First-principles data

Crystal	Space group	Case	expt.	Theory	Remark	Result
Ge3Si	P3m1, No. 156	-	-	GGA-PBEsol	doubtful: the gap is so narrow that the bands may be crossed or inverted	calculated direct band gap 0.138 eV
TaZnNdPbO6	F-43m, No. 216	P = 20 GPa	-	LAK	-	net magnetization 0.32 μB per atom
HgCdS2	R3m, No. 160	uniaxial strain ∥ [11-20]: +1%, transverse dimensions constant	-	HSE06@PBE	-	calculated direct band gap 0.941 eV
wurtzite MgO	P63mc	-	-	LDA	-	electron effective mass m* 0.33 mₑ
Al2CoCu	P4/mmm	+2.4% uniaxial strain along [110], other dimensions held	-	LDA	without LO-TO splitting	maximum zone-center phonon frequency (no LO-TO splitting) 373 cm^-1
Ga3InO6	R3, No. 146	-	(In0.25Ga0.75)2O3 (alloy): band gap = 4.55 eV (film)	GW (G₀W₀@PBE)	-	calculated energy band gap 3.70 eV
WTi	Pm-3m, No. 221	-1.2% [111] uniaxial strain	-	GGA-PBEsol	-	average DOS within approximately ±0.2 eV of the Fermi level 1.608 states/eV per atom; mean carrier speed at the Fermi energy 4.609 10⁵ m/s; strain energy Es 0.982 meV per atom; uniaxial stress (+ tensile, − compressive) -1.699 GPa
AlLu2LaO6	P3m1, No. 156	-	-	GGA-PBE	doubtful	harmonic mean of the directional hole effective masses 5.284 mₑ
Sn2CuAu	P-6m2, No. 187	-1% [1-100] uniaxial strain	-	GGA-PBE	-	calculated energy band gap 0.00 eV
AlNiLa	P-62m, No. 189	-	AlNiLa (phase not stated): band gap = 0 eV (a metal, no gap)	LDA	-	calculated energy band gap 0.00 eV
monoclinic WZnSr2O6	-	-	volume = 12.52 Å³/atom (diffraction)	GGA-PBEsol	-	average volume per atom 12.4 Å³ per atom
PbHg3SeTe3	P4/mmm	-	-	GGA-PBEsol	doubtful	average DOS within approximately ±0.2 eV of the Fermi level 0.478 states/eV per atom
TiCoNi2Al2	Amm2	at 8 GPa	-	r²SCAN	-	cell parameter a 4.013 Å; cell parameter along the b axis 4.003 Å; length of lattice vector c 8.826 Å; crystallographic density Dx 6.516 g/cc; ⟨dNN⟩ 2.391 Å; d_min(Ni–first shell) 2.365 Å
Ni2KSe2	I4/mmm, No. 139	+1% (001) biaxial strain	-	AM05	-	average DOS within approximately ±0.2 eV of the Fermi level 1.101 states/eV per atom; strain energy Es 0.798 meV per atom; average in-plane normal stress (+ tensile, − compressive) 0.640 GPa
kappa-carbide AlFe3C	-	-0.75% (110) biaxial strain	-	GGA-PBEsol	-	spin polarization near the Fermi level -39.67 %; strain energy Es 1.614 meV per atom
RuNb	R-3m, No. 166	-	RuNb (P4/mmm): volume = 15.88 Å³/atom (diffraction)	PBE+SOC	-	average volume per atom 16.1 Å³ per atom
WSeTe	-	2D slab	-	rev-vdW-DF2	without LO-TO splitting	maximum zone-center phonon frequency (no LO-TO splitting) 274 cm^-1
AgEuSbS3	P21/c, No. 14	-	-	PBE+U	-	cell parameter a 6.027 Å; cell parameter along the b axis 12.62 Å; length of lattice vector c 8.028 Å; lattice angle β of the conventional cell 91.40 deg
tetragonal GeO2	-	-	band gap = 4.68 eV (rutile, 10 K, optical absorption)	GGA-PBE	-	calculated direct band gap 1.721 eV
NiPtSi	I-4m2, No. 119	-	-	MACE-MPA-0 (machine-learned potential)	-	speed of sound (longitudinal, polycrystalline) 4.671 km/s; polycrystalline transverse sound velocity 2.144 km/s; Debye characteristic temperature from elastic data 297.6 K
AlGa2NAs2	P3m1, No. 156	-	-	SCAN	-	calculated energy band gap 0.00 eV
Al3GaIn2N6	Cm, No. 8	-	-	r²SCAN	-	calculated energy band gap 2.12 eV
LiCl	P63/mmc, No. 194	-	LiCl (Fm-3m): formation enthalpy = -2.117 eV/atom (298 K)	SCAN	-	formation energy per atom -1.98 eV/atom
OsO3	Pm-3m, No. 221	-	-	r²SCAN	-	bulk modulus B 257 GPa
SrCaHf2O6	I-42m	-	-	LDA	-	electron effective mass m* 0.87 mₑ
TiSiC2	P63mc, No. 186	-	-	GGA-PBEsol	-	crystallographic density Dx 3.595 g/cc; ⟨dNN⟩ 1.912 Å; cell parameter a 3.222 Å; length of lattice vector c 10.27 Å; mean Ti-site bond distance (CN = 4) 2.001 Å
CuMgO2	Amm2, No. 38	-	-	PET-OMat-S (machine-learned potential)	-	average volume per atom 11.2 Å³ per atom
HCdOCl	P63mc, No. 186	-	-	GGA-PBE	-	lowest zone-centre optic mode frequency (negative when imaginary) 10.50 cm^-1; average high-frequency dielectric constant 3.470; isotropically averaged refractive index n(λ → ∞) 1.863; double refraction (ne − no) -0.119
TiHf3O8	Amm2, No. 38	-	-	GGA-PBEsol	without LO-TO splitting	maximum zone-center phonon frequency (no LO-TO splitting) 726 cm^-1
Hg3Cd2Se2Te3	Imm2, No. 44	+1.5% (001) biaxial strain	-	GGA-PBE	-	calculated energy band gap 0.00 eV
Al2InBN4	P3m1, No. 156	-	-	rev-vdW-DF2	-	average volume per atom 13.9 Å³ per atom
WTaN2	Cm, No. 8	+1.6% (001) biaxial strain	-	MACE-MPA-0 (machine-learned potential)	-	average volume per atom 12.1 Å³ per atom